1. trigonal Pd2AgCu2In (space group P3m1, No. 156): SevenNet-0 (machine-learned potential) stiffness matrix element C11 150.9 GPa, stiffness matrix element C12 110.4 GPa, stiffness matrix element C13 83.10 GPa, stiffness matrix element C33 180.4 GPa, stiffness matrix element C44 -0.30 GPa
2. tetragonal PuIr2Si2 (space group P4/nmm, No. 129), +2.25% uniaxial strain parallel to [110]: MS-PBEl (remark: not the ground state) net magnetization 1.0 μB/atom
3. Li2CuSbS4 (space group Pc), +1% biaxial strain in the (001) plane: CHGNet 0.3.0 (machine-learned potential) E(ε) − E(0) 0.426 meV atom⁻¹, mean in-plane stress (negative in compression) 0.306 GPa
4. tetragonal RhCo3Ni2Ga6 (space group I4/mmm, No. 139), (110) biaxial strain, ε = -1.5%: r²SCAN out-of-plane strain ε_⊥ for the (110) orientation 2.093 %
5. cubic SmIr3B (space group Pm-3m, No. 221): PBEsol+SOC net magnetization 1.0 μB/atom
6. tetragonal In9SnBi2 (space group P4/mmm, No. 123), biaxially strained by +1% in the (001) plane, cell otherwise fixed: PBEsol calculated E_gap 0.0 eV
7. MoPd4Ag (space group Pmmm), -1.2% biaxial strain in the (010) plane: WC calculated E_gap 0.0 eV
8. ZnSiO3 (space group Cmcm): PBEsol calculated E_gap 2.9 eV
9. tetragonal Ti2Ni4InGa (space group P4/mmm, No. 123): HSE06 (remark: doubtful: it relaxed to a cell whose proportions differ from the given one's by over 8%) average volume per atom 13 A^3/atom
10. Ag2Sn (space group Cmcm): PET-OMAD-S (machine-learned potential) polycrystalline shear modulus in the Voigt-Reuss-Hill approximation 16.28 GPa, Young's modulus (Voigt–Reuss–Hill average) 45.81 GPa, Poisson's ratio from the Hill-averaged bulk and shear moduli 0.407, longitudinal acoustic velocity (polycrystalline average) 3.264 km/s, v_t (polycrystal) 1.294 km/s, elastic-constant Debye temperature T_D 163.5 K
11. La6SiC2I6 (space group C2/m): r²SCAN+D3(BJ) crystallographic density D_x 5.460 g cm⁻³, mean distance to the closest neighbouring atom 2.970 Å, lattice parameter along the a axis 7.305 Å, unit-cell edge length b 12.65 Å, c-axis length 11.11 Å, angle β between the conventional lattice vectors a and c 102.6 deg
12. MgLa2CoC (space group P4/mmm): LDA average volume per atom 21 A^3/atom
13. hexagonal Sr2Ag2PSb (space group P-6m2, No. 187), (10-10) biaxial strain, ε = +1.5%: PET-OMAD-S (machine-learned potential) average volume per atom 26 A^3/atom
14. orthorhombic Au4InSb3 (space group Cmmm, No. 65): BEEF-vdW E_form 0.0 eV per atom
15. rhombohedral PdPt3Se8 (space group R-3, No. 148), (0001) biaxial strain, ε = +2.4%: r²SCAN lattice parameter along the a axis 8.994 Å, c-axis length 10.38 Å, crystallographic density D_x 9.069 g cm⁻³, mean distance to the closest neighbouring atom 2.550 Å, shortest bond length from Se to its first coordination sphere 2.527 Å, largest Se–ligand distance in the first coordination shell 2.787 Å
16. orthorhombic Cu2CdSiTe4 (space group Aem2, No. 39): HSE06 average volume per atom 29 A^3/atom
17. Ba3La3LuO9 (space group R3): r²SCAN calculated E_gap 3.4 eV
18. triclinic Cd2CuC10N4O8H14Cl4 (space group P-1, No. 2): PBEsol average volume per atom 12 A^3/atom [experimental value: volume 12.39 Å³/atom (190 K, diffraction)]
19. YCo2Si2 (space group I4/mmm): PBEsol+DMFT largest long-lived d-shell local moment in the paramagnetic state 0.136 μ_B, maximum short-time (τ = 0) d-shell moment 1.374 μ_B, mass enhancement m*/m 1.250
20. Ge2S3Se, sheet: HSE06 mean distance to the closest neighbouring atom 2.414 Å, thickness between the outermost atoms 3.122 Å, lattice parameter along the a axis 3.454 Å, unit-cell edge length b 11.93 Å, average of the 6 shortest interatomic distances from the Ge site 2.431 Å
21. rhombohedral Rh4Sb4SeS3 (space group R3, No. 146), biaxially strained by +3% in the (0001) plane, cell otherwise fixed: r²SCAN (remark: doubtful) electron effective mass 2.41 m_e
22. CsCl-type RhIn (space group Pm-3m, No. 221), +1.5% uniaxial strain parallel to [111]: HSE06 average DOS within approximately ±0.2 eV of the Fermi level 0.346 states/eV per atom, Fermi-surface average of v_F 7.684 10⁵ m/s
23. K2NaYCl6 (space group R-3), -1.5% biaxial strain in the (0001) plane: HSE06 average volume per atom 29 A^3/atom
24. rhombohedral Sn2PSe2 (space group R-3m, No. 166), -1.6% uniaxial strain parallel to [11-20]: MS0 average DOS within approximately ±0.2 eV of the Fermi level 0.222 states/eV per atom
25. Ca3Sb2P (space group P-62m): PBEsol average volume per atom 29 A^3/atom
26. tetragonal InMn2Rh3 (space group P4/mmm, No. 123), +1.6% uniaxial strain parallel to [001]: PBEsol average DOS within approximately ±0.2 eV of the Fermi level 0.635 states/eV per atom, spin polarisation near the Fermi level 75.79 %, largest single-site spin moment (m_max) 3.420 μ_B, MAE (positive for easy axis) 0.110 meV atom⁻¹, uniaxial magnetocrystalline anisotropy constant K_u (positive for easy axis) 1.228 MJ/m³, orbital magnetic moment μ_L of the most magnetic species 0.028 μ_B
27. hexagonal WC: HSE06 average DOS within approximately ±0.2 eV of the Fermi level 0.088 states/eV per atom
28. Fe4IrCd5 (space group P4/mmm): PBEsol+DMFT largest long-lived d-shell local moment in the paramagnetic state 2.411 μ_B, maximum short-time (τ = 0) d-shell moment 2.600 μ_B
29. rhombohedral Fe5Co2Ni (space group R3m, No. 160), (0001) biaxial strain, ε = +1.2%: r²SCAN average DOS within approximately ±0.2 eV of the Fermi level 0.681 states/eV per atom, spin polarisation near the Fermi level -59.09 %, largest single-site spin moment (m_max) 3.028 μ_B, E(ε) − E(0) 4.069 meV atom⁻¹, mean in-plane stress (negative in compression) 4.655 GPa
30. monoclinic Ta2ZnBr6 (space group C2/m, No. 12): r²SCAN+D3(BJ) average volume per atom 24 A^3/atom
31. tetragonal Sr3Cu2Fe2O5Se2 (space group I4/mmm, No. 139): r²SCAN average volume per atom 15 A^3/atom
32. monoclinic Ir7Al3 (space group C2/m, No. 12), (010) biaxial strain, ε = +1%: PBEsol average volume per atom 14 A^3/atom